Computed values

Compound & Symmetry & System & Method & Result & lab value \\
\hline
La$_2$CoAg & R3m & - & PET-OMat-S (machine-learned potential) & formation energy -0.13 eV per atom & - \\
B2 IrAl & Pm-3m & at 16 GPa & AM05+SOC & volume 12.6 Å³ per atom & - \\
Nb$_2$CuCS$_2$ & P3m1 & - & HSE06 & volume 14.6 Å³ per atom & - \\
TaWNbC$_3$ & P3m1 & - & r²SCAN & density of states within about 0.2 eV of the Fermi level 0.392 states/eV per atom & - \\
Pd2In3 & P-3m1 & -1.2% biaxial strain in the (0001) plane & CHGNet 0.3.0 (machine-learned potential) & volume 20.7 Å³ per atom & - \\
C$_{16}$H$_{16}$N$_2$Se$_4$ & P-1 & - & DD-RSH-CAM & calculated smallest direct gap 3.257 eV & - \\
Cs2SiF6 & Fm-3m & - & BLYP & calculated band gap 7.06 eV & - \\
MgAl$_2$GeO$_6$ & R3 & - & SevenNet-l3i5 (machine-learned potential) & lowest optical phonon at the zone centre (negative if imaginary) 230.8 cm⁻¹ & - \\
HfSTe & F-43m & - & HSE06 & bulk modulus 39 GPa & - \\
Be$_2$Mg$_5$S$_4$Se$_3$ & R3m & - & MS1 & mean electron effective mass 0.29 electron masses & - \\
ordered TiAuAl$_{0.5}$Ga$_{0.5}$ & P-4m2 & - & r²SCAN & elastic Debye temperature 320.2 K & - \\
ordered In$_{0.25}$Ga$_{0.75}$N & R3m & - & B3LYP & calculated band gap 2.12 eV & In0.25Ga0.75N (alloy, P63mc): band gap = 2.55 eV (film, 105 nm, 295 K, optical transmission) \\